## trigonal ordered Cd0.5Zn0.5Te [P3m1, No. 156]
PBEsol results
theoretical density: 5.843 g/cm³
mean nearest-neighbour (NN) spacing: 2.673 Å
lattice parameter a: 4.411 Å
cell parameter along the c axis: 7.302 Å
shortest distance between cadmium and a neighbouring atom: 2.765 Å

## ordered ReSe1.5Te0.5, 2D sheet
LDA results
remark: doubtful
work function φ: 4.6 eV

## orthorhombic ordered Sn0.5Ge0.5Te [Imma, No. 74]
PET-OMAD-S (machine-learned potential) results
atomic volume: 28 Å3/atom

## tetragonal hafnium oxide, +2% strain applied along the [001] axis
GW (G₀W₀@PBE) results
calculated electronic band gap: 6.1 eV
measured: unstrained HfO2 (phase not stated): band gap = 5.8 eV (approximate)

## hexagonal Cr4GaInC2 [P-6m2, No. 187]
PET-OMat-S (machine-learned potential) results
remark: without LO-TO splitting
highest Γ-point phonon frequency: 647 cm-1

## carbon (C), 2D sheet, uniaxial strain of +4% in the sheet plane, transverse to the shortest primitive vector, no Poisson relaxation
GFN1-xTB (tight binding) results
lowest zone-center optical phonon frequency (negative if imaginary): 785.7 cm-1

## zinc-blende indium bismuthide
vdW-DF2 results
density of states at the Fermi level: 0.186 states/eV per atom
average v_F: 4.727 10⁵ m/s

## anti-La2O3-type Mg3Sb2
PW91 results
formation energy per atom: -0.4 eV per atom
measured: formation enthalpy = -313 kJ/mol (trigonal, 298 K)

## FeB-type hafnium monosilicide [Pnma, No. 62]
r2SCAN results
atomic volume: 17 Å3/atom
measured: volume = 16.97 Å³/atom (diffraction)

## cubic HfNiGe [F-43m, No. 216], under biaxial strain of -2% in the (001) plane
PBE results
lowest zone-center optical phonon frequency (negative if imaginary): 181.4 cm-1

## orthorhombic Ti2NbCN2 [Amm2, No. 38]
r2SCAN results
lattice parameter a: 4.333 Å
cell parameter along the b axis: 4.330 Å
cell parameter along the c axis: 12.98 Å
theoretical density: 6.236 g/cm³
mean nearest-neighbour (NN) spacing: 2.136 Å
minimum first-shell distance around C: 2.128 Å

## CuPt-ordered InGaAs2 [R3m], +1.5% uniaxial strain along [0001]
PBE0 results
calculated electronic band gap: 1.0 eV
measured: unstrained Ga0.5In0.5As (alloy, F-43m): band gap = 0.75 eV

## CoNi2Si6 [Immm], -1% biaxial strain in the (001) plane
PBE results
near-Fermi-level density of states (DOS, window half-width ≈ 0.2 eV): 0.142 states/eV per atom

## cubic Li2AuTl [F-43m, No. 216]
PBE results
calculated electronic band gap: 0.0 eV

## CdI2-type hafnium diselenide, under 4 GPa
PET-OMat-S+D3(BJ) (machine-learned potential) results
remark: without LO-TO splitting
highest Γ-point phonon frequency: 231 cm-1

## cubic CoCaCr4O8 [F-43m, No. 216]
PET-OMat-S (machine-learned potential) results
remark: not the ground state
lowest zone-center optical phonon frequency (negative if imaginary): 180.7 cm-1

## Nb [Im-3m]
RPBE results
atomic volume: 18 Å3/atom
measured: volume = 17.98 Å³/atom (diffraction)

## PbZnSeTe [R3m]
r2SCAN results
hole effective mass m_h* harmonically averaged over directions: 0.578 m0

## AgBi2S3Br [P21/m], +2.4% uniaxial strain along [100]
PBEsol results
effective mass of electrons: 0.27 m0

## tetragonal aluminum niobate (AlNbO4) [P-4m2, No. 115]
SevenNet-0 (machine-learned potential) results
lowest zone-center optical phonon frequency (negative if imaginary): -92.01 cm-1

## hexagonal ordered W0.5Mo0.5Ru3 [P-6m2, No. 187]
PET-OMAD-S (machine-learned potential) results
formation energy per atom: -0.1 eV per atom

## orthorhombic GeSi2O6 [C222, No. 21], under 9 GPa
MACE-MPA-0 (machine-learned potential) results
atomic volume: 14 Å3/atom

## tetragonal HfSnO4 [I41/a, No. 88]
PBEsol results
theoretical density: 8.882 g/cm³
mean nearest-neighbour (NN) spacing: 2.011 Å
lattice parameter a: 5.068 Å
cell parameter along the c axis: 10.51 Å
average Sn-site bond length (4 nearest neighbors): 1.989 Å

## orthorhombic Ca3SiSe [Imma, No. 74]
mBJ results
calculated minimum vertical band gap: 0.823 eV